{"compound": "filled skutterudite LaFe4Sb12", "method": "DFT (PBE)", "spin moment per Fe atom [μB]": 0.33}
{"compound": "orthorhombic FeSi2", "method": "PBE0", "spin moment per Fe atom [μB]": 0.00}
{"compound": "rhombohedral BiFeO3", "space_group": "R3c", "method": "vdW-DF-cx", "spin moment per Fe atom [μB]": 3.44, "observed": "ordered moment 3.8 μB (for Fe, approximate)"}
{"compound": "cubic FeO (iron oxide)", "space_group": "Fm-3m", "method": "BLYP", "spin moment per Fe atom [μB]": 3.36, "observed": "ordered moment 4.03 μB (for Fe, for the composition Fe₀.₉₉O, at 8 K, by neutron diffraction, on a powder)"}
{"compound": "CdFe2O4 spinel ferrite", "method": "DFT (PBEsol)", "spin moment per Fe atom [μB]": 0.88}
{"compound": "chromite (FeCr2O4)", "method": "DFT (PBEsol)", "spin moment per Fe atom [μB]": 3.02, "spin moment per Cr atom [μB]": 2.27}
{"compound": "terbium iron garnet (Tb3Fe5O12)", "method": "BEEF-vdW", "remark": "4f moments left out", "spin moment per Fe atom [μB]": 3.65}
{"compound": "Bi2Fe4O9", "space_group": "Pbam", "method": "rev-vdW-DF2", "spin moment per Fe atom [μB]": 3.45, "spin moment per O atom [μB]": 0.34, "observed": "ordered moment 3.73 μB (single crystal, for Fe, 15 K, single-crystal neutron diffraction)"}
{"compound": "filled skutterudite PrFe4P12", "method": "HSEsol", "remark": "4f moments left out", "spin moment per Fe atom [μB]": 0.08}
{"compound": "hexagonal Fe2P", "method": "BLYP", "spin moment per Fe atom [μB]": 2.22, "observed": "ordered moment 0.92 μB (single crystal, for Fe, 77 K, polarized neutron diffraction at liquid-nitrogen temperature)"}
{"compound": "orthorhombic YFeO3", "space_group": "Pnma", "method": "r²SCAN+rVV10", "spin moment per Fe atom [μB]": 3.79}
{"compound": "szomolnokite (FeSO4·H2O)", "space_group": "C2/c", "method": "DFT (PBEsol)", "spin moment per Fe atom [μB]": 3.31}